crystal & symmetry & case & method & remark & result & expt. \\
\hline
Ta$_{8}$Y$_{7}$LaSr$_{16}$O$_{48}$ & No. 87 & - & r2SCAN with spin-orbit coupling & - & Rashba contribution to the spin texture at the conduction band edge (r2SCAN) 0.00 %; valley splitting at the valence band maximum (r2SCAN) 0.000 meV & - \\
Ba3O2 & I41md & - & DFT (r2SCAN) & - & volumetric mass density 3.96 g/cm3; energy above the convex hull of competing phases 64 meV atom⁻¹; E$_{coh}$ 4.51 eV per atom; Fermi-level density of states 0.19 per eV per atom & - \\
InBa$_{2}$O$_{4}$ & No. 139 & - & DFT (r2SCAN) & - & site magnetic moment (max.) 0.28 Bohr magnetons; μ_0M_s 0.10 T; abs(P(E$_{F}$)) 100 %; energy of the lowest non-ferromagnetic order relative to the ferromagnetic state 5 meV per magnetic atom & - \\
ilmenite-type LiNbO3 & R-3 & - & hybrid DFT (HSE06) & - & E$_{form}$ -2.63 eV per atom & LiNbO3 (hexagonal, R3c): formation enthalpy = -1365.2 kJ/mol (298 K) \\
(201) AuPd$_{2}$Th$_{2}$ surface & No. 127 & - & the study of adsorption in BEEF-vdW (on RPBE's structures) & - & σ$_{BEEF}$-vdW(ΔE$_{ads}$(H)) 0.14 eV; BEEF-vdW ensemble standard deviation of the CO adsorption energy 0.25 eV; σ$_{BEEF}$-vdW(ΔE$_{ads}$(H) − ΔE$_{ads}$(CO)) 0.20 eV & - \\
AuSi & Pnma & (201) surface & r2SCAN+rVV10 & perhaps lowered by a distortion & surface formation energy 0.92 J m-2 & - \\
SbS$_{2}$ & No. 12 & Zr at the Sb position (Zr$_{\mathrm{Sb}}$) & the study of a defect (r2SCAN+rVV10, against HSE06's band edges) & - & ΔH$_{f}$ of the defect at E$_{F}$ = E$_{VBM}$ + E$_{g}$/2 in its most favorable growth limit 1.62 eV & - \\
Ni$_{4}$Ca$_{3}$Ge$_{4}$N$_{3}$ & No. 139 & - & DFT (r2SCAN) & - & volumetric mass density 5.54 g/cm3; energy above the convex hull of competing phases 33 meV atom⁻¹; E$_{coh}$ 4.55 eV per atom; Fermi-level density of states 0.27 per eV per atom & - \\
NiCo$_{2}$V & No. 166 & - & DFT (r2SCAN) & - & volume 10.9 Å³ per atom & - \\
RhDySi & No. 62 & - & DFT (r2SCAN) & - & volumetric mass density 9.11 g/cm3; energy above the convex hull of competing phases -9 meV atom⁻¹; Fermi-level density of states 0.43 per eV per atom & - \\
Ag$_{24}$S$_{8}$ClF$_{7}$ & No. 146 & - & DFT (r2SCAN) & - & E$_{form}$ -0.52 eV per atom & - \\
Mo$_{2}$TaTi$_{2}$ & No. 139 & - & DFT (r2SCAN) & - & volumetric mass density 9.40 g/cm3; energy above the convex hull of competing phases 53 meV atom⁻¹; E$_{coh}$ 5.78 eV per atom; Fermi-level density of states 1.01 per eV per atom & - \\
VNb$_{8}$Lu$_{7}$C$_{16}$ & No. 2 & compare: mixture & RPBE against the same mixture relaxed again & - & ΔE$_{RPBE}$ vs. competing-phase mixture 35 meV atom⁻¹ & - \\
TiLi$_{2}$SiO$_{5}$ & No. 129 & - & r2SCAN+rVV10 & - & volume 10.0 Å³ per atom & - \\
HfZr3O8 & I-42m & interstitial Al & the study of a defect (r2SCAN, against HSE06's band edges, with one trapped carrier's self-interaction removed) & - & ΔH$_{f}$ of the defect at E$_{F}$ = E$_{VBM}$ + E$_{g}$/2 in its most favorable growth limit -1.35 eV; interstitial formation energy at mid-gap (elemental reference) -1.83 eV & - \\
β-SnF$_{2}$ & No. 19 & - & r2SCAN+rVV10 & - & volume 17.0 Å³ per atom & volume = 18.11 Å³/atom (diffraction) \\
Zn$_{2}$Rh$_{3}$Zr & No. 164 & - & DFT (r2SCAN) & - & modulus of elasticity in shear 73 GPa; elastic modulus 194 GPa & - \\
Y$_{2}$OBr$_{2}$ & No. 12 & - & r2SCAN+rVV10 & - & E$_{form}$ -2.51 eV per atom & - \\
Th4Ru7Sb6 & Im-3m & (100) surface & DFT (r2SCAN) & - & surface formation energy 1.48 J m-2 & - \\
ZrAs & No. 109 & - & DFT (r2SCAN) & - & site magnetic moment (max.) 0.31 Bohr magnetons; μ_0M_s 0.00 T; abs(P(E$_{F}$)) 0.00 %; energy of the lowest non-ferromagnetic order relative to the ferromagnetic state -11.4 meV per magnetic atom & - \\
MoTe6O6F30 & P-1 & - & r2SCAN+D4 & - & incompressibility 13 GPa & - \\
La2W2O9 & P-1 & interstitial Ni & the study of a defect (r2SCAN, against HSE06's band edges) & - & ΔH$_{f}$ of the defect at E$_{F}$ = E$_{VBM}$ + E$_{g}$/2 in its most favorable growth limit -0.65 eV; interstitial formation energy at mid-gap (elemental reference) -0.65 eV & - \\
Ta$_{2}$Fe$_{4}$O$_{9}$ & No. 2 & - & DFT (r2SCAN) & - & volume 11.1 Å³ per atom & - \\
Cr$_{8}$Sc$_{7}$LaTe$_{8}$O$_{48}$ & No. 2 & - & r2SCAN+U & - & volume 11.5 Å³ per atom & - \\
Mo$_{3}$OsTi$_{4}$Cu$_{24}$Se$_{32}$ & No. 121 & - & DFT (r2SCAN) & - & volumetric mass density 5.57 g/cm3; energy above the convex hull of competing phases 13 meV atom⁻¹; E$_{coh}$ 3.91 eV per atom; Fermi-level density of states 0.12 per eV per atom & - \\
(010) FeYSi$_{2}$ surface & No. 11 & - & DFT (r2SCAN) & - & surface formation energy 1.43 J m-2 & - \\
(111) RuGd$_{3}$O$_{7}$ surface & No. 63 & - & r2SCAN+rVV10 & - & surface formation energy 1.65 J m-2 & - \\
Al$_{3}$AgAs$_{2}$Te$_{2}$ & No. 115 & - & HSE06+D3 & - & volume 25.5 Å³ per atom & - \\
(001) GaHg$_{2}$CuSe$_{4}$ surface & No. 121 & - & r2SCAN+rVV10 & - & VBM depth below vacuum 5.00 eV & - \\
Y$_{2}$SiTe & No. 166 & - & hybrid DFT (HSE06) & - & volume 27.3 Å³ per atom & - \\
Ti$_{3}$GeO$_{8}$ & No. 65 & - & r2SCAN+rVV10 & - & incompressibility 245 GPa & - \\
(001) cubic TiCaO$_{3}$ surface & - & - & DFT (r2SCAN) & perhaps lowered by a distortion & surface formation energy 1.19 J m-2 & - \\